Computed values

YHSe (space group P-6m2)
functional: HSE06
calculated energy band gap: 2.3 eV

SnTe (space group Cmc2₁, #36)
functional: r2SCAN+rVV10 with independent particles and HSE06's gap
electronic contribution to the relative permittivity at the independent-particle level: 20.88
polarization anisotropy of the absorption onset: 0.08 eV
theoretical maximum solar cell efficiency for a film 30 nm thick: 7.5 %
abs. coeff. (589 nm): 76.63 per μm
measured: SnTe (cubic, Fm-3m): electronic permittivity = 46.3 (298 K)

Pt₃Y₇ (space group P6₃mc, #186)
functional: r2SCAN
cell volume per atom: 27 Å^3/atom

YNb2Rh2 (space group I4/mmm)
functional: PBEsol
crystal density: 8.96 g/cm3
DOS at the Fermi level: 0.44 per eV per atom

BeNiSi₃ (space group R3m, #160)
functional: r2SCAN
cell volume per atom: 15 Å^3/atom

LiTe₃YZn (space group Cmc2₁, #36)
functional: r2SCAN+rVV10
formation energy per atom: -1.1 eV/atom

Br₆Cd₃Se₈W₄ (space group P312, #149)
functional: r2SCAN+rVV10
formation energy per atom: -0.8 eV/atom

IrAs2 (space group Fm-3m)
functional: r2SCAN
magnetic moment: 0.0 μB per atom

AsBiGeO₆ (space group P312, #149)
functional: HSE06
formation energy per atom: -1.4 eV/atom

H₃RhY (space group Pm3̄m, #221)
functional: r2SCAN
cell volume per atom: 10 Å^3/atom

AlIO (space group Pca2₁, #29)
functional: r2SCAN, averaged at 300 K
direction-averaged hole mass: 0.88 m_e

AlRu₂Sb (space group Fm3̄m, #225)
functional: r2SCAN
crystal density: 9.80 g/cm3
E_compound − E_competing phases: 100 meV per atom
cohesive energy (E_coh): 5.05 eV/atom
DOS at the Fermi level: 0.09 per eV per atom

O₆PbTeW (space group Cm, #8)
functional: r2SCAN
crystal density: 7.80 g/cm3
E_compound − E_competing phases: 3 meV per atom
cohesive energy (E_coh): 5.08 eV/atom

O₂Ti-II
functional: HSE06
calculated energy band gap: 4.2 eV
measured: O2Ti (Pbcn): band gap = 3.18 eV (powder, nanostructure, valence-loss EELS and UV-VIS diffuse reflectance)

VSbO4 (space group P21/m)
functional: r2SCAN, of the electrons alone, at long wavelengths
birefringence: 0.335
optical index n: 2.142

F₃HgRb (space group P2₁/m, #11)
functional: r2SCAN
cell volume per atom: 24 Å^3/atom
measured: F3HgRb (Pm-3m): volume = 17.86 Å³/atom (diffraction)

Ni₂Si₂Th (space group I4/mmm, #139)
functional: PBEsol
e-ph-limited resistivity at 300 K, minimised over current direction: 11.67 uOhm cm
electrical resistivity anisotropy ratio (max/min): 1.94
resistivity of a square wire of width 8 nm at 300 K: 21.2 uOhm cm

AsGaGe₂ (space group R3m, #160)
functional: r2SCAN+D4
crystal density: 5.32 g/cm3
E_compound − E_competing phases: 40 meV per atom

α-CTa₂
functional: r2SCAN, at 300 K with vibrations
r2SCAN volume at 300 K including vibrational effects: 13.89 Å^3/atom
measured: volume = 13.77 Å³/atom (293 K, diffraction)

BaMgO₆Ta₂ (space group Fm3̄m, #225)
functional: PBEsol
formation energy per atom: -2.6 eV/atom

AlSrZn (space group Pnma, #62)
functional: r2SCAN
crystal density: 4.12 g/cm3
E_compound − E_competing phases: 20 meV per atom
cohesive energy (E_coh): 2.55 eV/atom
DOS at the Fermi level: 0.62 per eV per atom

AgBiHgI₆ (space group R3, #146)
functional: HSE06
calculated energy band gap: 2.3 eV

GeP₂Se₆Sr (space group P2₁, #4)
functional: r2SCAN+rVV10
remark: without LO-TO splitting
highest Γ-point phonon frequency: 482 cm⁻¹

InTe (space group R3m, #160)
functional: r2SCAN
cell volume per atom: 38 Å^3/atom
measured: InTe (Fm-3m): volume = 29.22 Å³/atom (diffraction)

GaTa₇ (space group Im3̄m, #229)
functional: anisotropic Eliashberg theory in PBEsol
critical temperature within the anisotropic Migdal–Eliashberg formalism: 5.4 K

GeLi₂O₆Te (space group R3, #146), non-spin-polarized
functional: r2SCAN
crystal density: 5.50 g/cm3
cohesive energy (E_coh): 4.32 eV/atom

LiO₂RbSn (space group C2/m, #12)
functional: r2SCAN, averaged at 300 K
direction-averaged hole mass: 2.65 m_e

K₂MgMo₂O₈·2H₂O (space group P1̄, #2)
functional: r2SCAN+rVV10
dn_avg/dP: 15.76 10⁻³ per GPa
maximum acousto-optic figure of merit M_2 for longitudinal waves: 12.6 10⁻¹⁵ s³/kg
max. Brillouin FOM (n⁷p²/ρv): 248.7 10⁻⁹ m² s/kg

P₂Si (space group P3̄m1, #164)
functional: r2SCAN
magnetic moment: 0.0 μB per atom

Fe₅MnSi₂ (space group P4/mmm, #123)
functional: r2SCAN
largest atomic magnetic moment: 2.75 μ_B
saturation magnetisation μ_0M_s: 0.00 T
absolute spin polarisation at the Fermi level: 0.0 %
energy of the lowest non-ferromagnetic order relative to the ferromagnetic state: -25.7 meV per magnetic atom

H₄K₂Mg (space group I4/mmm, #139), gap: HSE06, wavelength: 589, thickness: 500
functional: r2SCAN+rVV10
calculated Kane energy E_P of the lowest direct interband transition: 0.92 eV

Hg₂Sr (space group P6/mmm, #191)
functional: r2SCAN+rVV10
largest plasma energy ħω_p along any direction: 4.95 eV
range of the plasma energy ħω_p over all directions (highest minus lowest): 0.54 eV